Simulation summary

Formula; Symmetry; Case; Theory; Remark; Highest-frequency Γ mode without LO–TO splitting [cm-1]; expt.
InGaN2; P-4m2; -; DFT-PBE; without LO-TO splitting; 589; -
La5Sb3; P63/mcm; using the La5Pb3 cell parameters; DFT-PBE; without LO-TO splitting; 131; -
MgCdZn2S4; Cm; -; MACE-MPA-0 (machine-learned potential); without LO-TO splitting; 329; -
W6PtAl; P-4m2; -; PET-OMat-S (machine-learned potential); without LO-TO splitting; 334; -
Mo2Al3; I4/mmm; -; DFT-PBE; without LO-TO splitting; 338; -
B2PN; -; freestanding sheet, biaxially strained in plane by +3%; DFT (r2SCAN); without LO-TO splitting; 1126; -
Ba2ZrTiO6; P4mm; -; DFT-PBEsol; without LO-TO splitting; 756; -
Al3P2As; P3m1; -; GFN1-xTB (tight binding); without LO-TO splitting; 414; -
HfMoN2; P-3m1; -; PET-OMat-S (machine-learned potential); without LO-TO splitting; 506; -
In4Te2SeS; P3m1; -; PBE+D3(BJ); without LO-TO splitting; 232; -
Pt2AgZn; Pmmm; -2% biaxial strain in the (100) plane; PET-MAD-S 1.6 (machine-learned potential); without LO-TO splitting; 195; -
C16 Zr2Fe; -; -; DFT-PBEsol; without LO-TO splitting; 254; -
pyrite FeS2; Pa-3; -; DFT-PBE; without LO-TO splitting; 427; highest zone-centre phonon 430 cm⁻¹ (pyrite, cubic, single crystal, 300 K, micro-Raman)
PtNi3Ge4; Pm; -; MACE-MPA-0 (machine-learned potential); without LO-TO splitting; 256; -
t-ZrO2; -; (001)-plane biaxial strain: -2.4%; DFT-PBEsol; without LO-TO splitting; 687; unstrained ZrO2 (tetragonal, P42/nmc): highest zone-centre phonon 648 cm⁻¹ (powder, Raman spectroscopy)
TiSiN2O; Cc; (001)-plane biaxial strain: +2.4%; DFT-PBEsol; without LO-TO splitting; 916; -
TiO2; P3221; (0001)-plane biaxial strain: +0.8%; DFT-PBEsol; without LO-TO splitting; 970; unstrained TiO2 (rutile, P42/mnm): highest zone-centre phonon 826 cm⁻¹ (Raman)
InOCl; -; freestanding sheet, biaxially strained in plane by +2.4%; DFT-PBE; without LO-TO splitting; 536; -
FeCo2S4; Fd-3m; -; RPBE; without LO-TO splitting; 414; -
NbSe2; -; sheet, on the lattice of MoSe2; CHGNet 0.3.0 (machine-learned potential); without LO-TO splitting; 236; -
RhPb; P63/mmc; using the RhSn cell parameters; DFT (r2SCAN); without LO-TO splitting; 213; -
Hf2ZrCr2N5; R3m; -; MACE-MPA-0 (machine-learned potential); without LO-TO splitting; 474; -
WO3; Pm-3m; +2% biaxial strain in the (001) plane; DFT-PBEsol; without LO-TO splitting; 575; -
HfZrN2; P4/mmm; uniaxial strain ∥ [100]: -1%; rev-vdW-DF2; without LO-TO splitting; 536; -
TiWO5; Pm; -; PET-MAD-S 1.6 (machine-learned potential); without LO-TO splitting; 960; -
Sc2YN3; I4/mmm; -; PET-MAD-S 1.6 (machine-learned potential); without LO-TO splitting; 585; -
orthorhombic tridymite (SiO2); C2221; -; DFT-PBE; without LO-TO splitting; 1220; SiO2 (rutile (stishovite), P42/mnm): highest zone-centre phonon 967 cm⁻¹ (Raman scattering)
Ga2InN3; P-3m1; -; DFT-PBE; without LO-TO splitting; 574; -
InGaTe2; P63mc; -; PBE+D3(BJ); without LO-TO splitting; 247; -
InGaS2; P-6m2; -; PBE+D4; without LO-TO splitting; 349; -
MgSnN2; P3m1; -; WC; without LO-TO splitting; 643; -
4H-SiC; P63mc; -; DFT-PBE; without LO-TO splitting; 894; SiC (3-layer polytype, F-43m): highest zone-centre phonon 795 cm⁻¹ (Raman)